Calculated properties

YLu<sub>3</sub>C<sub>2</sub>F<sub>4</sub> (space group Cm) | r2SCAN | calculated minimum vertical band gap 1.334 eV
Rb<sub>3</sub>KS<sub>2</sub> (space group P-4m2) | PET-MAD-S 1.6 (machine-learned potential) | formation enthalpy -1.25 eV/atom
Mg<sub>2</sub>Cd<sub>2</sub>Hg<sub>2</sub>TeS<sub>5</sub> (space group C2), +1.5% axial strain in the [010] direction | MACE-MPA-0 (machine-learned potential) | volume per atom 27.4 Å³/atom
CdTe (space group P3m1) | PBEsol (remark: without LO-TO splitting) | highest Γ-point phonon frequency 162 cm⁻¹; vs observed: CdTe (F-43m): highest zone-centre phonon 141 cm⁻¹ (Raman scattering)
MgAl<sub>2</sub>Se<sub>4</sub> (space group I-42m) | EV93 | calculated bandgap 2.77 eV
In2Ga2AlAs5 (space group I-4m2), -1.6% biaxial strain in the (001) plane | r2SCANh+SOC | calculated minimum vertical band gap 1.211 eV | elastic strain energy 4.364 meV/atom | mean biaxial stress (tension positive) -1.798 GPa
Ba<sub>4</sub>PBiO (space group I4mm), shear strain of +2.25% between the [100] and [001] directions | r2SCAN | elastic strain energy 0.911 meV/atom | τ<sub>shear</sub> 0.368 GPa
Sn3GeSi (space group R3m) | HSE06 | calculated bandgap 0.00 eV
FeAlH<sub>6</sub> (space group R-3) | HSE06 | lowest optical phonon frequency at Γ (imaginary shown as negative) 221.2 cm⁻¹
Ga<sub>4</sub>NP<sub>2</sub>Sb (space group Pmm2) | PET-OMat-S (machine-learned potential) | G<sub>VRH</sub> 37.65 GPa | isotropic Young's modulus in the Voigt–Reuss–Hill (VRH) scheme 96.45 GPa | Poisson's ratio (Hill) 0.281 | estimated Vickers hardness (empirical correlation) 5.685 GPa | longitudinal wave speed c<sub>L</sub> in a polycrystal 5.021 km s⁻¹ | polycrystalline shear wave velocity 2.772 km s⁻¹
Cu2InGaSe4 (space group I-42m) | HSE06 | calculated bandgap 0.85 eV
NiIn<sub>2</sub> (space group Fm-3m) | SevenNet-0 (machine-learned potential) | lowest optical phonon frequency at Γ (imaginary shown as negative) 111.8 cm⁻¹
Cs<sub>2</sub>PdH<sub>6</sub> (space group Fm-3m) | r2SCAN+D3(BJ)-ATM | direction-averaged hole mass m<sub>h</sub> (harmonic mean) 1.984 m_e
La<sub>2</sub>PdCuGe<sub>2</sub> (space group P-6m2), +0.8% axial strain in the [1-100] direction | HISS | calculated bandgap 0.00 eV
Pb<sub>4</sub>SnS<sub>4</sub>Se (space group R3m) | HSE06 (remark: without LO-TO splitting) | highest Γ-point phonon frequency 237 cm⁻¹
In<sub>3</sub>Ge (space group I4/mmm) | BEEF-vdW (remark: doubtful) | DOS near E<sub>F</sub> (about ±0.2 eV) 0.494 states/eV per atom